DFT results

Formula; Space group; Case; Method; Incompressibility [GPa]; experimental value
cubic hafnium carbide; Fm-3m, No. 225; on the lattice of NbC; PET-OMat-S (machine-learned potential); 342; unstrained HfC (Fm-3m): bulk modulus 242 GPa (room-temperature experiment of Brown et al. 1966)
monoclinic TiNbAl6; C2/m, No. 12; -; PET-OMat-S (machine-learned potential); 115; -
monoclinic RbCSeF3; P21/c, No. 14; -; PBEsol; 9; -
ZrTi2N3; C2/c; -; PET-OMat-S (machine-learned potential); 245; -
rhombohedral BAlAsSb; R3m, No. 160; -; LDA; 85; -
wurtzite cadmium selenide; P63mc, No. 186; -; PW91; 46; bulk modulus 55 GPa
trigonal Sn3S2Se; P-3m1, No. 164; on the lattice of Pb3S2Se; PBEsol; 42; -
monoclinic PtRu3GeSi3; Pm, No. 6; -; PET-OMat-S (machine-learned potential); 196; -